Computed values

DFT-PBEsol run on ZrTaV4 (F-43m) finished: bulk modulus = 179 GPa
DFT-PBEsol run on Na₂In₂S₃Se (C2) finished: bulk modulus = 27 GPa
PET-MAD-S 1.6 (machine-learned potential) run on Nb7MoC4 (P3m1) finished: bulk modulus = 209 GPa
PET-OMAD-S (machine-learned potential) run on FeB4 (Pnnm) finished: bulk modulus = 262 GPa; vs lab value: bulk modulus = 252 GPa (orthorhombic Pnnm, 300 K, single crystal X-ray diffraction in diamond anvil cell)
rVV10 run on Hf₂PS₂ (R3̄m) finished: bulk modulus = 54 GPa
DFT-PBEsol run on PdCo₃GeSi₃ (R3) finished: bulk modulus = 205 GPa
DFT-PBEsol run on LaIrPt (P6̄m2) finished: bulk modulus = 135 GPa
PET-MAD-S 1.6 (machine-learned potential) run on InGa₃BAs₅ (Cm) finished: bulk modulus = 69 GPa